Simulation summary

formula	space group	case	method	remark	result	experiment
orthorhombic As2S	Cmcm	-	r2SCAN+rVV10	-	ΔH_f 0.0 eV per atom	-
trigonal Ni3PdAs4	P-3m1	-	r²SCAN	-	mass per unit volume 8.12 g cm⁻³; ΔE vs. competing phases 34 meV per atom; cohesive energy per atom 3.98 eV per atom; DOS at E_F 0.46 per eV per atom	-
orthorhombic ScTc2SiC(112) slab	Cmcm	-	r²SCAN	-	work function 4.3 eV	-
orthorhombic NaLiN2	Pnma	-	r²SCAN	-	theoretical bandgap 1.0 eV	-
orthorhombic Li6C3Cl2	Pbca	-	r²SCAN	-	BTE-calculated LTC along the a axis at room temperature using r2SCAN 1.83 W/(m·K); κ_lat,b (300 K, BTE, r2SCAN) 1.84 W/(m·K); lattice contribution to the c-axis thermal conductivity at room temperature from Boltzmann transport theory at the r2SCAN level 1.86 W/(m·K); mean free path above which phonons carry half of the heat at room temperature (Boltzmann transport, r²SCAN) 12.4 nm; isotropic average of the lattice thermal conductivity tensor at room temperature without isotopic disorder (phonon Boltzmann equation, r2SCAN meta-GGA) 1.87 W/(m·K); r2SCAN BTE 4ph share of heat-carrying phonon scattering at room temperature 11.5 %	-
hexagonal Sr2PrY2As4Br	P63/mmc	-	r2SCAN+rVV10	4f moments left out	net spin moment 0.0 μB per atom	-
monoclinic CaHf2N3(10-1) slab	C2/m	-	r²SCAN	-	work function 1.6 eV	-
Sr6NdAl7O18	R-3	-	r²SCAN	-	volume 13 Å3/atom	-
orthorhombic TmCoH3	Cmcm	-	r²SCAN	-	mass per unit volume 8.73 g cm⁻³; ΔE vs. competing phases 14 meV per atom	-
tetragonal BeSiN2	P-4m2	temperature: 300, grain: 2	r²SCAN	-	max. principal κ_L (300 K, BTE, r2SCAN) 320.72 W/(m·K); isotropic average of the lattice thermal conductivity tensor at room temperature without isotopic disorder (phonon Boltzmann equation, r2SCAN meta-GGA) 293.21 W/(m·K); r2SCAN BTE 4ph share of heat-carrying phonon scattering at room temperature 2.1 %; mean free path above which phonons carry half of the heat at room temperature (Boltzmann transport, r²SCAN) 157.6 nm; BTE-calculated LTC along the a axis at room temperature using r2SCAN 320.72 W/(m·K); κ_lat,b (300 K, BTE, r2SCAN) 320.72 W/(m·K)	-
trigonal TlBi2	P-3m1	-	optB86b-vdW	-	mass per unit volume 10.02 g cm⁻³; DOS at E_F 0.553 per eV per atom	-
rhombohedral LaSn6Ru3IrTe6	R3	-	r²SCAN	-	net spin moment 0.0 μB per atom	-
triclinic ZnNi9O10	P-1	-	r2SCAN+U	-	ΔH_f -1.3 eV per atom	-
NiPd2GaTe2	P63/mmc	-	r²SCAN	-	lowest principal value of ρ_e-ph at room temperature from the r2SCAN functional 22.72 micro-ohm cm; ratio of the largest to the smallest principal resistivity calculated with r2SCAN 6.88; r2SCAN electron-phonon resistivity at 77 K in the Ziman approximation 6.18 micro-ohm cm; temperature coefficient of resistivity (TCR) due to electron-phonon scattering at room temperature, calculated with r2SCAN 0.349 % per K; Drude mean free time of electrons at room temperature from the r2SCAN functional 9.3 fs; r2SCAN plasma frequency 4.07 eV	-
hexagonal PbLaY3Ge3O13(0001) slab	P63	-	r²SCAN	-	surface formation energy 0.9 J/m2	-
cubic FeN	F-43m	-	HSE	-	theoretical E_g (direct) 2.41 eV	-
tetragonal Ti3NbC4	I4/mmm	-	r²SCAN	-	volume 10 Å3/atom	-
orthorhombic BNH2	Pmc21	-	HSE	-	theoretical bandgap 4.6 eV	-
monoclinic VO2F	Cc	-	r²SCAN	-	electronic part of the relative permittivity at the r²SCAN level 4.14	-
orthorhombic BaTlP	Pnma	temperature: 300	r²SCAN	-	max. principal κ_L (300 K, BTE, r2SCAN) 2.17 W/(m·K); isotropic average of the lattice thermal conductivity tensor at room temperature without isotopic disorder (phonon Boltzmann equation, r2SCAN meta-GGA) 1.74 W/(m·K); r2SCAN BTE 4ph share of heat-carrying phonon scattering at room temperature 6.8 %; mean free path above which phonons carry half of the heat at room temperature (Boltzmann transport, r²SCAN) 20.5 nm; BTE-calculated LTC along the a axis at room temperature using r2SCAN 1.62 W/(m·K); κ_lat,b (300 K, BTE, r2SCAN) 2.17 W/(m·K)	-
orthorhombic LiGeNbO5	Pnma	-	r2SCAN+rVV10	-	mass per unit volume 4.32 g cm⁻³; ΔE vs. competing phases 28 meV per atom; cohesive energy per atom 5.79 eV per atom	-
MgCdZnAs2	P3m1	-	r²SCAN	-	ΔH_f -0.4 eV per atom	-
trigonal Li3Rh2Ge	P-3m1	-	r²SCAN	-	theoretical bandgap 0.0 eV	-
Ta2Ni2InGa	P-4m2	temperature: 300	HSE	-	lattice thermal conductivity (LTC) along the highest-LTC direction, HSE06-BTE, 300 K 14.04 W/(m·K); Tr(κ_L)/3 of the isotope-pure crystal at room temperature from the phonon Boltzmann equation with HSE06 13.51 W/(m·K); relative contribution of four-phonon processes to the scattering of heat-carrying modes at room temperature, from the Boltzmann transport equation with HSE06 2.4 %; phonon mean free path at 50% cumulative lattice thermal conductivity at room temperature (BTE, HSE06) 69.0 nm; HSE06 lattice thermal conductivity in the a direction at room temperature from the phonon BTE 14.04 W/(m·K); κ_L along b at room temperature (BTE, HSE06) 14.04 W/(m·K)	-
tetragonal Ga4Sb3P	I-42m	-	r²SCAN	-	shear modulus μ 39 GPa; elastic modulus 96 GPa	-
RbGaSb4	Pnma	(102) surface	r2SCAN+rVV10	perhaps lowered by a distortion	surface formation energy 0.6 J/m2	-
orthorhombic K2Ge2O5	Pbcn	spin-unpolarized	r2SCAN+U+rVV10	-	mass per unit volume 3.21 g cm⁻³	-
GaF3	R-3c	-	r²SCAN	-	volume 12 Å3/atom	volume 11.77 Å³/atom (293 K, diffraction)
zinc-blende BP	-	carriers: both	PBEsol, with HSE06's band energies	-	ambipolar mobility 1336 cm²/(V s)	-
hexagonal Rb3LuGe2O7	P63/mmc	-	r2SCANh	-	net spin moment 0.0 μB per atom	-
orthorhombic ScOsSi3	Cmmm	gap: HSE06, wavelength: 365, period: 100, width: 30, height: 150	r2SCAN, with independent particles	-	thin-film refractive index (n) at λ = 365 nm 2.80; k (film, λ = 365 nm) 1.97	-
orthorhombic Bi2O3	Pnma	-	r2SCANh	-	theoretical bandgap 3.0 eV	Bi2O3 (phase not stated): band gap 2.8 eV (n-type electrode)